Task: estimate the r²SCAN+rVV10 result for YCd$_3$ (Fm$\bar{3}$m) (under 4 GPa).
Answer: cell volume per atom 21.2 A^3/atom
Measurements on YCd3 (Fm-3m) at ambient pressure find a volume of 25.45 Å³/atom (diffraction).